First-principles data

Within PET-OMAD-S (machine-learned potential), AlPO<sub>4</sub> tridymite (P6<sub>3</sub>mc, no. 186) (biaxially strained by -2.4% in the (0001) plane) is found to have a volume of 17.3 Å³ per atom. In the lab, unstrained AlPO4 (P3221) shows a volume of 12.88 Å³/atom (298 K, diffraction).
In2Ga5AlN8 (P3m1) (-0.8% biaxial strain in the (0001) plane) was studied in DFT (PBE), where its volume equals 12.5 Å³ per atom.
ordered Mg<sub>0.5</sub>Zn<sub>0.5</sub>O (I4<sub>1</sub>/amd, no. 141) (ε_[100] = +1%, uniaxial) was studied in PBEsol+D3, where its volume equals 9.5 Å³ per atom.
KLaHf<sub>2</sub>O<sub>6</sub> (I-42m, no. 121) (ε_[001] = +1.5%, uniaxial) was studied in MACE-MPA-0+D3(BJ) (machine-learned potential), where its volume equals 13.7 Å³ per atom.
Within MACE-MPA-0 (machine-learned potential), Li<sub>2</sub>VF<sub>6</sub> (P4<sub>2</sub>/mnm, no. 136) is found to have a volume of 11.3 Å³ per atom.
Ti<sub>2</sub>PtPdSi<sub>2</sub> (Pmn2<sub>1</sub>, no. 31) was studied in PET-OMat-S (machine-learned potential), where its volume equals 14.9 Å³ per atom.
Within PET-OMat-S (machine-learned potential), NiAs-type CoAs is found to have a volume of 13.9 Å³ per atom. In experiments on CoAs (Cmcm), the volume is 13.43 Å³/atom (diffraction).
Within DFT (PBEsol), CuBiTe2 (P-4m2) is found to have a volume of 33.0 Å³ per atom.
FeCoB<sub>2</sub> (I-4m2, no. 119) (ε_[100] = +1%, uniaxial) was studied in MACE-MPA-0 (machine-learned potential), where its volume equals 7.8 Å³ per atom.
Within PBE+D3(BJ), W3MoS8 (P-6m2) (+2.4% biaxial strain in the (0001) plane) is found to have a volume of 18.1 Å³ per atom.
WTiSi<sub>2</sub> (Pmm2, no. 25) was studied in DFT (PBEsol), where its volume equals 14.4 Å³ per atom.
ordered In<sub>0.5</sub>Ga<sub>0.25</sub>Al<sub>0.25</sub>N (I-4, no. 82) was studied in PBE+D3, where its volume equals 13.3 Å³ per atom.
ZrTa<sub>2</sub>C<sub>3</sub> (P-3m1, no. 164) was studied in MACE-MPA-0 (machine-learned potential), where its volume equals 11.7 Å³ per atom.
Within TPSS, ordered Ba<sub>0.5</sub>Sr<sub>0.5</sub>F<sub>2</sub> (P4/mmm, no. 123) is found to have a volume of 18.5 Å³ per atom.
Within DFT (PBE), Au4In3Sn (Pmm2) (+1.5% biaxial strain in the (010) plane) is found to have a volume of 22.3 Å³ per atom.
Mo<sub>2</sub>NbGe<sub>6</sub> (C222, no. 21) was studied in PET-OMat-S (machine-learned potential), where its volume equals 15.8 Å³ per atom.
Within vdW-DF-cx, ordered Hf<sub>0.25</sub>Ti<sub>0.75</sub>NCl (Cmm2, no. 35) is found to have a volume of 17.4 Å³ per atom.
Within DFT (PBEsol), Hf3ZrO8 (Amm2) (+1% uniaxial strain along [001]) is found to have a volume of 11.0 Å³ per atom.
Within PBE+D4, InGaNSb (Pm, no. 6) is found to have a volume of 21.8 Å³ per atom.
ordered MoS<sub>1.5</sub>Se<sub>0.5</sub> (P-3m1, no. 164) was studied in PBE+D3(BJ), where its volume equals 17.8 Å³ per atom.
Al<sub>4</sub>Zr<sub>3</sub>C<sub>6</sub> (R-3m, no. 166) was studied in PET-OMAD-S (machine-learned potential), where its volume equals 12.0 Å³ per atom. As measured, Al4Zr3C6 (R3m) has a volume of 11.97 Å³/atom (diffraction).
Within revPBE, B2 ScCu is found to have a volume of 17.7 Å³ per atom. When it is measured, the volume is 17.26 Å³/atom (diffraction).
Within MACE-MPA-0 (machine-learned potential), LaYGa2O6 (R32) is found to have a volume of 11.8 Å³ per atom.
Within SevenNet-l3i5 (machine-learned potential), Co<sub>2</sub>Ni<sub>3</sub>Si<sub>10</sub> (Immm, no. 71) (ε_[100] = -1.5%, uniaxial) is found to have a volume of 13.0 Å³ per atom.